First-principles data

Within r2SCAN, AcSbTe [Pnma, orthorhombic] is found to have an average volume per atom of 35 A^3/atom. ordered CuTe0.5Se0.5 [P21, monoclinic] was studied in r2SCAN+rVV10, where its average volume per atom equals 21 A^3/atom. TmOI [P4/nmm, tetragonal] was studied in PBE, where its average volume per atom equals 26 A^3/atom. As measured, TmOI (P4/nmm) has a volume of 23.08 Å³/atom (diffraction). Nb2Tm4O11 [C2/m, monoclinic] was studied in PBE, where its average volume per atom equals 12 A^3/atom. Within r2SCAN+rVV10, Cs4CoO2I2 [Immm] is found to have an average volume per atom of 40 A^3/atom. Within r2SCAN+rVV10, ScBiBa2O6 [Fm-3m, cubic] is found to have an average volume per atom of 15 A^3/atom. SnPdTm [P-62m, hexagonal] was studied in PBE, where its average volume per atom equals 21 A^3/atom. Within r2SCAN, Sn2TcZr6 [P-62m, hexagonal] is found to have an average volume per atom of 22 A^3/atom. Within r2SCAN, Gd3IrAuIn [P3m1] is found to have an average volume per atom of 24 A^3/atom. Within r2SCAN, Fe17Y2C3 [R-3m, rhombohedral] is found to have an average volume per atom of 12 A^3/atom. BeNaAs [P4/nmm, tetragonal] was studied in r2SCAN, where its average volume per atom equals 17 A^3/atom. In the lab, BeNaAs (P63/mmc) shows a volume of 18.85 Å³/atom (diffraction). AgInSnS4 [I-4] was studied in r2SCAN+rVV10, where its average volume per atom equals 25 A^3/atom. BaCd2(AsO4)2 [R-3] was studied in r2SCAN, where its average volume per atom equals 14 A^3/atom. Within r2SCAN, C15 YFe2 [Fd-3m] is found to have an average volume per atom of 17 A^3/atom. Within r2SCAN+rVV10, SnInBr3 [Cmcm, orthorhombic] is found to have an average volume per atom of 33 A^3/atom. Within r2SCAN, FeCoLi4O6 [Cm, monoclinic] is found to have an average volume per atom of 11 A^3/atom. SnBrCl [Pmc21, orthorhombic] was studied in r2SCAN+rVV10, where its average volume per atom equals 29 A^3/atom. FeCN2 [P63/mmc, hexagonal] was studied in r2SCAN+rVV10, where its average volume per atom equals 10 A^3/atom. In experiments on it, the volume is 10.87 Å³/atom (293 K, diffraction). Within r2SCAN, InCs3H6 [I4/m, tetragonal] is found to have an average volume per atom of 21 A^3/atom. VCuSe2 [I-42d, tetragonal] was studied in r2SCAN+rVV10, where its average volume per atom equals 22 A^3/atom. Within r2SCAN, Fe5Na2O8 [C2, monoclinic] is found to have an average volume per atom of 13 A^3/atom. LaRbO2 [R-3m, rhombohedral] was studied in r2SCAN+rVV10, where its average volume per atom equals 19 A^3/atom. In the lab, it shows a volume of 19.82 Å³/atom (diffraction). Within r2SCAN+rVV10, AuPbI3 [R-3, rhombohedral] is found to have an average volume per atom of 38 A^3/atom. EuBaCs2I6 [P21/c, monoclinic] was studied in PBE, where its average volume per atom equals 54 A^3/atom.